How well do first-principles methods describe MgSiN2 (R-3m)?

Lattice constant a: expt.: 2.838 Å (powder) | calculated: DFT (PBEsol) 2.831 Å; DFT (PBE) 2.849 Å; r2SCAN meta-GGA 2.826 Å
Lattice constant c: expt.: 14.558 Å (powder) | calculated: r2SCAN meta-GGA 14.52 Å; DFT (PBE) 14.67 Å; DFT (PBEsol) 14.57 Å